Calculated properties

DFT-PBEsol run on Rb₂AgIrCl₆ [P-3m1] (remark: without LO-TO splitting) finished: highest zone-center phonon frequency = 318 cm-1
DFT-PBEsol run on V₅Al [Cmmm] (remark: without LO-TO splitting) finished: highest zone-center phonon frequency = 390 cm-1
DFT-PBEsol run on antiperovskite Sr3SnO [Pm-3m], +2.4% biaxial strain in the (001) plane, other dimensions held (remark: without LO-TO splitting) finished: highest zone-center phonon frequency = 247 cm-1
DFT (LDA) run on Ti₂Se [P6₃/mmc], -3.6% biaxial strain parallel to (0001) (remark: without LO-TO splitting) finished: highest zone-center phonon frequency = 348 cm-1
HSE12s run on BaCu₂SiSe₂Te₂ [C2] (remark: without LO-TO splitting) finished: highest zone-center phonon frequency = 421 cm-1
DFT-PBEsol run on KLaSSe [R3m] (remark: without LO-TO splitting) finished: highest zone-center phonon frequency = 217 cm-1
Stillinger-Weber (force field) run on ordered CdS₀.₂₅Se₀.₇₅ [Pmn2₁] (remark: without LO-TO splitting) finished: highest zone-center phonon frequency = 348 cm-1
DFT-PBEsol run on KCuS [P-6m2] (remark: without LO-TO splitting) finished: highest zone-center phonon frequency = 263 cm-1
MACE-MPA-0 (machine-learned potential) run on TiPt₅P [P4/mmm], shear strain of +2.25% between the [110] and [001] directions (remark: without LO-TO splitting) finished: highest zone-center phonon frequency = 320 cm-1
r2SCAN+D3(BJ)-ATM run on orthorhombic ZnSiN2 [Pna21] (remark: without LO-TO splitting) finished: highest zone-center phonon frequency = 953 cm-1
DFT-r2SCAN run on ordered In₀.₂Ga₀.₈P₀.₄Sb₀.₆ [R3m], fixed InGa₄P₂As₃ cell (remark: without LO-TO splitting) finished: highest zone-center phonon frequency = 416 cm-1
DFT-PBEsol run on C15 NbCr₂ [Fd-3m] (remark: without LO-TO splitting) finished: highest zone-center phonon frequency = 419 cm-1
r2SCAN+D3(BJ) run on seleninyl fluoride [Pca2₁], at 4 gigapascals (remark: without LO-TO splitting) finished: highest zone-center phonon frequency = 937 cm-1
DFT-HSE06 run on ZrGa₂In [P4/mmm] (remark: without LO-TO splitting) finished: highest zone-center phonon frequency = 205 cm-1
r2SCAN+D3(BJ) run on alpha-carbon monoxide (remark: without LO-TO splitting) finished: highest zone-center phonon frequency = 2192 cm-1; vs experiment: highest zone-centre phonon = 2139 cm⁻¹ (Raman scattering)
DFT-HSE06 run on Au₃Cu₂Sn [R32] (remark: without LO-TO splitting) finished: highest zone-center phonon frequency = 200 cm-1
DFT-PBEsol run on BaIn₂P₂ [R-3m] (remark: without LO-TO splitting) finished: highest zone-center phonon frequency = 261 cm-1
SevenNet-0 (machine-learned potential) run on Ti₃Rh₂Pd [P4/mmm] (remark: without LO-TO splitting) finished: highest zone-center phonon frequency = 189 cm-1
PET-MAD-S 1.6 (machine-learned potential) run on Nb₅Ni [Cmmm] (remark: without LO-TO splitting) finished: highest zone-center phonon frequency = 230 cm-1
DFT-r2SCAN run on In4BAs5 [R3m] (remark: without LO-TO splitting) finished: highest zone-center phonon frequency = 613 cm-1
DFT-PBEsol run on platinum monogermanide [P2₁3] (remark: without LO-TO splitting) finished: highest zone-center phonon frequency = 193 cm-1
DFT-r2SCAN run on CeSnO₄ [P4/mmm], -4.5% biaxial strain parallel to (001), zero out-of-plane strain (remark: without LO-TO splitting) finished: highest zone-center phonon frequency = 677 cm-1
GFN1-xTB (tight binding) run on WMo2S5Te [P3m1], -0.5% biaxial strain in the (0001) plane (remark: doubtful: it relaxed to a cell whose proportions differ from the given one's by over 8%; without LO-TO splitting) finished: highest zone-center phonon frequency = 450 cm-1
DFT-PBEsol run on reidite (zirconium silicate), +2.4% biaxial strain parallel to (001) (remark: without LO-TO splitting) finished: highest zone-center phonon frequency = 824 cm-1; vs experiment: unstrained ZrSiO4 (I41/a): highest zone-centre phonon = 887 cm⁻¹ (298 K, Raman)
DFT-PBEsol run on InAl2P2As [I-4m2], -3.6% uniaxial strain along [110] (remark: without LO-TO splitting) finished: highest zone-center phonon frequency = 427 cm-1
DFT-r2SCAN run on CaAl₂Se₄ [I-4] (remark: without LO-TO splitting) finished: highest zone-center phonon frequency = 391 cm-1
MACE-MPA-0 (machine-learned potential) run on YAuOSe [Cmme] (remark: without LO-TO splitting) finished: highest zone-center phonon frequency = 445 cm-1
DFT-HSE06 run on Mg₃CuGa₂Al₃ [P-62m] (remark: without LO-TO splitting) finished: highest zone-center phonon frequency = 294 cm-1
PET-OMat-S (machine-learned potential) run on CsLiCdTe2 [I-4m2] (remark: without LO-TO splitting) finished: highest zone-center phonon frequency = 258 cm-1
DFT-PBEsol run on Cd4SSe2Te [P-4m2] (remark: without LO-TO splitting) finished: highest zone-center phonon frequency = 250 cm-1
PET-OMAD-S+D3(BJ) (machine-learned potential) run on bismuth selenochloride [P6₃mc], fixed BiSeBr cell (remark: without LO-TO splitting) finished: highest zone-center phonon frequency = 209 cm-1
DFT-r2SCAN run on LuSc₃S₄F₄ [I4mm], +2.25% biaxial strain parallel to (110) (remark: without LO-TO splitting) finished: highest zone-center phonon frequency = 420 cm-1